Simulation summary

compound; symmetry; system; functional; average volume per atom [Å^3/atom]; measured
orthorhombic URuB4; Cmmm; +1% uniaxial strain along [001]; MACE-MPA-0 (machine-learned potential); 10.1; -
orthorhombic C6H10N2O4; Ibam; at 4.5 GPa; rVV10; 7.1; C6H10N2O4 (Ibam) at ambient pressure: volume 8.17 Å³/atom (293 K, diffraction)
rhombohedral ordered Mg0.2Hg0.8S0.6Te0.4; R3m; -; DFT-r2SCAN; 29.4; -
Cr4Co2CAs; P-3m1; -; DFT-HSE06; 10.7; -